Computed values

When the (001) face of ordered CoSn0.5Ge0.5 [P21/c, no. 14] (5.4 Å thick film) is calculated with r2SCAN meta-GGA (remark: doubtful), the surface formation energy is 1.20 J m-2. We ran HSE06 hybrid DFT on a Pb_Mg center in antiperovskite Co3MgC (1 out of 8) and found that its DOS spin polarization near EF is -34.83 % and its maximum spin magnetic moment on a single atom is 1.700 Bohr magnetons. When AgCd2Au7 [Cm, no. 8] is calculated with PET-MAD-S 1.6 (machine-learned potential), the shear sound speed (polycrystalline) is 1.154 km/s and the Debye temperature ΘD from the average sound velocity is 148.3 K. When a (0001) film of Mn2Ga2Si (about 10 Å thick (on the ordered crystal's own axes)) is calculated with HSEsol (remark: doubtful), the vacuum work function is 4.68 eV. We ran DD-RSH-CAM on ScIn4GaN6 [Cm] and found that its calculated widest DOS gap near the Fermi level EF is 1.704 eV and its calculated occupied-unoccupied gap is 1.704 eV. We ran HSE06 hybrid DFT on Pd2YSi2 [I4/mmm, no. 139] and found that its calculated E_gap is 0.00 eV. In experiments on it, the band gap is 0 eV (a metal, no gap). We ran HSE06 hybrid DFT on Zr substituting for Ti in TiNb3 [Fm-3m] (1 in 8) and found that its density of electronic states g(E) within roughly 0.4 eV on either side of the Fermi level is 1.339 states/eV per atom. When the (10-10) face of Pt2Rh7 [P-31m, no. 162] (8.1 Å thick film) is calculated with mBEEF, the vacuum work function is 4.83 eV. When the (100) face of Zn2Rh2Ba [I4/mmm, no. 139] (6.7 Å thick film) is calculated with vdW-DF3-opt2, the vacuum work function is 3.87 eV. When In3NiMg3Ge2 [P-62m, no. 189] is calculated with r2SCAN+rVV10, the cell volume per atom is 19.5 A^3/atom. We ran GGA-PBEsol on In2Cu3Pd4 [C2/m, no. 12] and found that its cell volume per atom is 14.6 A^3/atom. We ran HSE06 hybrid DFT on the (0001) face of Co3La3Sb [P63/m, no. 176] (4.2 Å thick film) (remark: doubtful) and found that its calculated E_gap is 0.24 eV. We ran HSE06 hybrid DFT on a (100)-oriented film of Ni5Rh4 (~8 Å thick ({110} of the parent cubic lattice), outermost Ni replaced by Co) and found that its calculated E_gap is 0.00 eV. We ran GGA-PBEsol on a neutral V_Ca center in Ca2K2PAs [P4mm, no. 99] (24-atom simulation cell, with respect to the elemental phases) and found that its E_f is 4.22 eV. When Au2CaBaAs2 [P-3m1, no. 164] is calculated with GGA-PBEsol, the softest optical mode frequency at q = 0 (negative if unstable) is 45.70 cm-1. When Fe4PdPtB4 [P4/m] is calculated with SevenNet-l3i5 (machine-learned potential), the highest zone-center phonon frequency of the computed cell is 611.4 cm-1 and the excess enthalpy over a mechanical mixture of P4/mbm Fe2PdB2 and P4/mbm Fe2PtB2 is -1.711 meV/atom.